First-principles data

## sodium indium iodide NaInI4 [I-4]
DFT (PBEsol) results
atomic volume: 47.2 Å³ per atom
measured: NaInI4 (P21/c): volume = 42.34 Å³/atom (diffraction)

## Sc-Nb-Zn compound Sc2NbZn [P4/mmm], (100)-plane biaxial strain: -3.6%, cell clamped out of plane
PBEsol+SOC results
DOS near EF (about ±0.2 eV): 0.898 states/eV per atom
average vF: 2.996 10⁵ m/s

## CaAg3Au2 [Imm2]
DFT (PBEsol) results
longitudinal wave velocity of the polycrystalline aggregate: 3.658 km/s
shear sound speed (polycrystalline): 1.762 km/s
Debye temperature from elastic constants: 220.3 K

## VSbO5 [P4/nmm]
BEEF-vdW results
electron effective mass m*: 2.02 m0

## SrAgI2Br [C2]
r2SCAN+D3(BJ) results
theoretical minimum direct band gap: 3.393 eV

## Au-Cu-Al compound AuCu5Al2 [I4/mmm]
DFT (PBEsol) results
elastic constant C33: 182.9 GPa
elastic constant C44: 78.61 GPa
Poisson's ratio νH in the Hill approximation: 0.357
longitudinal wave velocity of the polycrystalline aggregate: 4.880 km/s
shear sound speed (polycrystalline): 2.304 km/s
Debye temperature from elastic constants: 329.8 K

## H2HgNCl [Pmma], uniaxial [010] strain of -1%
MACE-MPA-0+D3(BJ) (machine-learned potential) results
atomic volume: 15.6 Å³ per atom

## ordered CdS0.75Se0.25 [Cm]
revM06 results
theoretical Eg: 3.30 eV

## NbSi4C5 [P3m1]
OFR2 results
DOS near EF (about ±0.2 eV): 0.332 states/eV per atom

## hcp Fe [P6_3/mmc]
PBEsol+DMFT results
max. long-lived d moment (PM state): 0.314 μ_B
instantaneous d-shell moment (maximum over sites): 1.847 μ_B
quasiparticle mass enhancement factor m*/mb: 1.528

## In2Al3GaP4Sb2 [Cm]
HSE06 hybrid DFT results
theoretical Eg: 0.65 eV

## tetragonal Pt2Si, +2.4% isotropic strain within the (100) plane
HSE06 hybrid DFT results
DOS near EF (about ±0.2 eV): 0.199 states/eV per atom
average vF: 13.18 10⁵ m/s
energy difference ΔE with respect to the unstrained lattice: 12.14 meV/atom
mean in-plane normal stress in the tension-positive convention: 4.439 GPa

## CuSiP2 [I-42d], with the lattice vectors of CuGeP2
HSE06 hybrid DFT results
theoretical Eg: 0.00 eV

## N [C2/c]
revPBE0 results
theoretical Eg: 10.41 eV
measured: N2 (Pa-3): optical gap = 8.5 eV (film, 6 K, VUV absorption)

## Hf2TiGeO8 [Cmmm], on the lattice of Hf2SnGeO8
HSE06 hybrid DFT results
theoretical Eg: 3.22 eV

## Ca2SbN3 [C2/c]
DFT (PBEsol) results
ΔHf: -0.60 eV/atom